Compound & Space group & System & Functional & Remark & Ionization energy [eV] & measured \\
\hline
InScO$_{3}$(0001) & R-3 & 19.2-Å-thick slab & LDA & - & 6.6 & - \\
Bi2SSeTe & R3m & sheet, 3 layers & HSE06@PBE & doubtful & 5.9 & - \\
cuprite Cu$_{2}$O(111) & - & 5.0-Å-thick slab & PBE & - & 5.2 & ionisation energy 5.62 eV (cuprite, simple cubic, (111) face, 300 K, photoemission with 6 eV laser light) \\
rutile TiO$_{2}$(100) & P4$_{2}$/mnm & 11.5-Å-thick slab & r2SCAN & - & 8.0 & TiO2 (P42/mnm): ionisation energy 7.57 eV (single crystal, (001) face, UPS work function plus XPS valence-band edge) \\
GeO$_{2}$ & - & (001) slab, roughly 7 Å in thickness, outermost Ge sites occupied by Ti & SCAN & - & 5.8 & - \\
LiNaS$_{2}$(010) & C2/m & 11.4-Å-thick slab & PBEsol & - & 4.7 & - \\
InGaO$_{3}$(0001) & R-3 & 14.1-Å-thick slab & PBE0@PBE & - & 7.9 & - \\
Sn$_{3}$ZrSe$_{8}$ & P-3m1 & two-dimensional structure, layer count 2 & r2SCAN+D3(BJ) & - & 6.4 & - \\
GeCrTe3 & R-3 & sheet, 2 layers & r2SCAN+rVV10 & - & 5.2 & - \\
beta-V$_{2}$Zn$_{2}$O$_{7}$(110) & - & 15.1-Å-thick slab & PW91 & - & 7.2 & - \\
Sn$_{2}$MgO$_{3}$(010) & P2$_{1}$/m & 8.0-Å-thick slab & PBEsol & - & 4.6 & - \\
rocksalt KI(001) & - & 7.0-Å-thick slab & SCAN & - & 6.0 & KI (Fm-3m): ionisation energy 7.3 eV (photoemission threshold) \\
periclase (MgO) & - & (110) surface, 10.4-Å-thick slab & PBE & - & 4.7 & MgO (Fm-3m): ionisation energy 6.7 eV (MIES) \\
PtGeO3 & Cc & (010) surface, 11.7 Å film & PBEsol & - & 5.8 & - \\
SnSeS & - & (110) slab, roughly 8 Å in thickness, a {100} face of the cubic parent, outermost sulfur substituted with tellurium & PBEsol+D3(BJ) & - & 5.4 & - \\
orthorhombic MgSiN$_{2}$(100) & - & 13.2-Å-thick slab & HSE06@PBE & - & 5.7 & - \\